DFT results

PET-OMAD-S (machine-learned potential) predicts that the indium gallium arsenide In5GaAs6 (No. 6) (+1.5% biaxial strain parallel to (010)) has a V/N of 27.9 Å³/atom. Tersoff (force field) predicts that GeSi7 (R3m) (-3% uniaxial strain along [0001]) has a V/N of 20.0 Å³/atom. PET-OMat-S (machine-learned potential) gives hexagonal TaB2 a V/N of 9.2 Å³/atom. In the lab, TaB2 (P6/mmm) shows a volume of 8.93 Å³/atom (diffraction). SevenNet-0 (machine-learned potential) predicts that Ge2ZrTiO6 (P4/mmm) (at 2 GPa) has a V/N of 12.9 Å³/atom.